compound	symmetry	case	method	volume [Å³/atom]	experiment
HfZr2TiO8 (hafnium zirconium titanium oxide)	C222, #21	ordered C222 structure with 50% unlike-atom pairs	GGA-PBEsol	13	-
Pt4Se5Te3	P3m1, #156	+2% axial strain in the [1-100] direction	PBE+D3(BJ)	21	-
IrCoAl2	P4/mmm	-	LDA	12	-
CaCoSi2O6	C2/c	no spin	GGA-PBEsol	11	CaCoSi2O6 (C2/c): volume 11.09 Å³/atom (diffraction)
wurtzite MgTe	-	-	GGA-PBE	35	volume 32.42 Å³/atom (diffraction)
GaAlP2	P3m1	-	LDA	20	-
ZrV6N7	R-3	-	GFN1-xTB (tight binding)	8	-
Co10Pd5Ni	Pm	-	PET-OMat-S (machine-learned potential)	12	-
InAl3O6	R3	-	GGA-PBEsol	10	-
In2GaAlSb4	P-4m2	+3% uniaxial strain along [001]	GGA-PBEsol	32	-
LiWO2 (lithium tungsten oxide)	R-3m, #166	-	AM05	9	-
CsSe6Te2	R-3m, #166	-	r²SCAN	36	-
HgTe (mercury telluride)	P3221, #154	-	PBE+D3(BJ)	30	HgTe (F-43m): volume 33.50 Å³/atom (diffraction)
SrCd2As2 (strontium cadmium arsenide)	P-3m1, #164	-	LDA	24	-
Li2AgNbO4 (lithium silver niobium oxide)	P-6m2, #187	-	GGA-PBE	13	-
RbLiTa2O6 (rubidium lithium tantalum oxide)	Amm2, #38	ε_biax = -3% in the (001) plane	revPBE	13	-